weberite-type La3TaO7, +1% [100] uniaxial strain | r2SCAN+D3(BJ)+SOC | average volume per atom 14.9 A^3/atom
Na3InP2 in Ibam, -2% biaxial strain in the (001) plane | PBEsol | average volume per atom 23.9 A^3/atom; vs observed: unstrained Na3InP2 (P21/c): volume = 22.15 Å³/atom (diffraction)
As1 Bi1 Ca1 O6 in P312, -0.5% biaxial strain parallel to (11-20) | PBEsol | average volume per atom 13.0 A^3/atom
C4 Ca1 Ni4 Sr3 in I-42m | HSE06 | average volume per atom 17.3 A^3/atom
B2 Ba1 O6 Y1 in R-3 | PBEsol | average volume per atom 14.1 A^3/atom
Br1 Si2 in R-3m | LDA | average volume per atom 23.5 A^3/atom
AuCrO2 in P63/mmc | PBEsol (remark: not the ground state) | average volume per atom 11.7 A^3/atom
Sb2 Te1 Y3 in P-3m1 | PBEsol | average volume per atom 28.5 A^3/atom
GaBNP in P3m1 | PBEsol | average volume per atom 11.7 A^3/atom
stishovite (SiO2) | SCAN | average volume per atom 7.8 A^3/atom; vs observed: volume = 7.75 Å³/atom (diffraction)
V1 Zn3 in P63/mmc | TPSS | average volume per atom 13.5 A^3/atom; vs observed: V1 Zn3 (Pm-3m): volume = 14.24 Å³/atom (diffraction)
ZrRuGa in Imma | PBEsol | average volume per atom 16.1 A^3/atom
SiGe7 in P3m1 | GFN1-xTB (tight binding) | average volume per atom 24.0 A^3/atom
Au3 Ca1 Ga2 in Cmmm | PET-MAD-S 1.6 (machine-learned potential) | average volume per atom 19.3 A^3/atom
At4 La4 Se3 Te1 in Cm | SCAN+rVV10 | average volume per atom 39.9 A^3/atom
C1 Si3 in Cmcm | PBEsol | average volume per atom 14.6 A^3/atom
ordered Sn0.25Ge0.75O in Pm | rVV10 | average volume per atom 17.4 A^3/atom
Hf2 Nb1 S12 V5 in P1, +3.6% biaxial strain parallel to (001) | MACE-MPA-0 (machine-learned potential) | average volume per atom 20.7 A^3/atom
Ag4 Au1 Zr1 in P6/mmm | PBEsol | average volume per atom 17.6 A^3/atom
Cd1 S1 Se2 Te1 Zn3 in P1, -0.8% [001] uniaxial strain | PET-MAD-S 1.6 (machine-learned potential) | average volume per atom 24.6 A^3/atom
ordered AlAs0.25Sb0.75 in P3m1 | PBEsol | average volume per atom 27.7 A^3/atom
In2 Te5 in I4/m, -3% biaxial strain parallel to (001) | PET-OMAD-S (machine-learned potential) | average volume per atom 31.6 A^3/atom; vs observed: unstrained In2 Te5 (C2/c): volume = 35.19 Å³/atom (diffraction)
CuAu-ordered Ga0.5Al0.5As, P = 4 GPa | SCAN+rVV10 | average volume per atom 21.6 A^3/atom
Sc2InYN4 in P2/m | r2SCAN | average volume per atom 12.5 A^3/atom
Ca1 In2 O4 in Cmcm | PET-OMAD-S (machine-learned potential) | average volume per atom 12.6 A^3/atom
As1 Fe2 in P4/nmm | HSE03 | average volume per atom 14.6 A^3/atom; vs observed: volume = 13.10 Å³/atom (diffraction)
antiperovskite Ba3SnO | PBEsol | average volume per atom 31.3 A^3/atom; vs observed: volume = 32.34 Å³/atom (diffraction)
Br6 Li2 Sn1 in R-3, P = 4 GPa | r2SCAN+D3(BJ) | average volume per atom 23.0 A^3/atom
Lu1 Nb1 O4 in F-43m | HSE06 | average volume per atom 30.8 A^3/atom
Ca3 Ga1 Zn2 in P4/mmm, +1% biaxial strain parallel to (100) | HISS | average volume per atom 25.6 A^3/atom
BaNiRuGe2 in F222 | MACE-MPA-0 (machine-learned potential) | average volume per atom 21.3 A^3/atom
ordered Ba0.5Ca0.5As in P-6m2 | r2SCAN | average volume per atom 31.6 A^3/atom